double perovskite Cs₂AgInBr₆ (Fm3̄m, cubic) / HSE06 hybrid DFT / calculated E_g: 1.28 eV; vs measured: optical gap 2.36 eV (powder, diffuse reflectance)
monoclinic MoP₂O₈ (C2, monoclinic) / the learned potential PET-MAD, at its own relaxed structure and not DFT's / mean atomic volume of the MLFF-optimized structure: 12.75 A^3/atom / ML-potential energy of formation for structures optimised with the same potential: -2.161 eV/atom / machine-learned force field energy above the hull of competing phases at MLFF-optimised geometries: 12 meV/atom
orthorhombic K₂Li₄SbAs (Pmm2, orthorhombic) / HSE06 hybrid DFT / calculated smallest direct gap: 1.30 eV
triclinic Li₁₀Fe₉O₁₉ (P1̄, triclinic) / r2SCAN+U / magnetization M: 0.11 Bohr magnetons per atom
Pr3Ru3I (P-62m) / r2SCAN meta-GGA (remark: 4f moments left out; the magnetic order is undecided) / magnetization M: 0.20 Bohr magnetons per atom
orthorhombic MgVSiO₄ (Cmcm, orthorhombic) / r2SCAN+U / V/N: 10.8 A^3/atom
tetragonal CsCaBi (P4/nmm, tetragonal) / r2SCAN meta-GGA / electronic part of the relative permittivity at the r²SCAN level: 6.10
trigonal LaAcUO₆ (P3m1, trigonal) / r2SCAN meta-GGA / V/N: 15.0 A^3/atom
trigonal VO₂F (P3₁, trigonal) / r2SCAN+U / shear modulus G: 43.3 GPa / modulus of elasticity: 92 GPa
tetragonal MnZnGe (P4/nmm, tetragonal) / r2SCAN meta-GGA / site magnetic moment (max.): 3.95 μ_B / volume magnetization μ_0M: 0.00 T / magnitude of the spin polarization at the Fermi level: 0.0 % / energy change from FM to the most stable non-FM ordering: -219 meV per magnetic atom
tetragonal Sr₂TaO₄ (I4/mmm, tetragonal) / r2SCAN meta-GGA / V/N: 14.6 A^3/atom
tetragonal Sr₂Cu₆P₅ (I4/mmm, tetragonal) / DFT (PBE) / magnetization M: 0.00 Bohr magnetons per atom
tetragonal GdFeSi (P4/nmm, tetragonal) / DFT (PBE) / site magnetic moment (max.): 7.00 μ_B / volume magnetization μ_0M: 0.00 T / magnitude of the spin polarization at the Fermi level: 0.0 % / energy change from FM to the most stable non-FM ordering: -6 meV per magnetic atom; vs measured: saturation moment per atom 2.37 μB (PbFCl type)
monoclinic OsSbP (P2₁/c, monoclinic) / r2SCAN+rVV10 / crystal density: 10.62 g/cm^3 / energy relative to the most stable decomposition products: 75 meV/atom / cohesive energy of the solid: 5.24 eV/atom
MnCo4Al3 (Im-3m) / r2SCAN+rVV10 / magnetization M: 0.53 Bohr magnetons per atom
RbCo2F7 (I41/amd) / r2SCAN+U / calculated E_g: 2.70 eV
hexagonal Ti₅RuSb₃ (P6₃/mcm, hexagonal) / r2SCAN meta-GGA / magnetization M: 0.00 Bohr magnetons per atom
Cs2NiSbP (P21/m) / r2SCAN meta-GGA / heat of formation: -0.51 eV/atom
K3GaAs2 (Ibam) / DD-r2SCANH with spin-orbit coupling / smallest vertical gap relative to the band gap E_g, both from DD-r2SCANH: 0.03 eV
orthorhombic Sc₃NiC₄ (Immm, orthorhombic) / r2SCAN meta-GGA / shear modulus G: 132 GPa / modulus of elasticity: 320 GPa
orthorhombic GdCuZn (Pnma, orthorhombic) / DFT (PBE) / V/N: 19.4 A^3/atom
SrCaMn2P4 (Amm2) / r2SCAN meta-GGA / calculated E_g: 0.28 eV
orthorhombic BiPdO₃ (Cmcm, orthorhombic) / r2SCAN+rVV10 / crystal density: 9.65 g/cm^3 / energy relative to the most stable decomposition products: 122 meV/atom / cohesive energy of the solid: 3.99 eV/atom / total density of states (TDOS) at E_F: 0.28 per eV per atom
cubic Lu₄Ru₇Ge₆ (Im3̄m, cubic) / r2SCAN meta-GGA / magnetization M: 0.00 Bohr magnetons per atom
trigonal SiF (P3̄m1, trigonal) / r2SCAN+rVV10 / magnetization M: 0.00 Bohr magnetons per atom
rhombohedral CaSiF₆ (R3̄, rhombohedral) / G0W0 with the Bethe-Salpeter equation (from r2SCAN) / calculated optical bandgap at the G0W0/BSE level: 11.27 eV / lowest direct exciton energy (G0W0+BSE): 11.30 eV / calculated exciton binding energy included in the optical gap: 1.81 eV
rhombohedral Lu₃Y₂P₄ (R3̄m, rhombohedral) / r2SCAN+rVV10 / magnetization M: 0.00 Bohr magnetons per atom
Cr2OF5 (C2) / r2SCAN+U (remark: the magnetic order is undecided) / magnetization M: 0.62 Bohr magnetons per atom
monoclinic Rb(HF)F·H₂O (Cc, monoclinic) / r2SCAN meta-GGA / crystal density: 2.71 g/cm^3 / energy relative to the most stable decomposition products: 40 meV/atom / cohesive energy of the solid: 3.55 eV/atom
monoclinic Cs₂RbYBr₆ (P2₁/c, monoclinic) / r2SCAN+rVV10 / crystal density: 3.78 g/cm^3 / energy relative to the most stable decomposition products: 24 meV/atom / cohesive energy of the solid: 3.68 eV/atom
LaMnRuO6 (P312) / r2SCAN+U / site magnetic moment (max.): 2.58 μ_B / volume magnetization μ_0M: 0.00 T / energy change from FM to the most stable non-FM ordering: -59 meV per magnetic atom
cubic RhCd (Pm3̄m, cubic) / PBEsol, Reuss's bound at 300 K / Reuss-averaged bulk modulus at 300 K (PBEsol): 153 GPa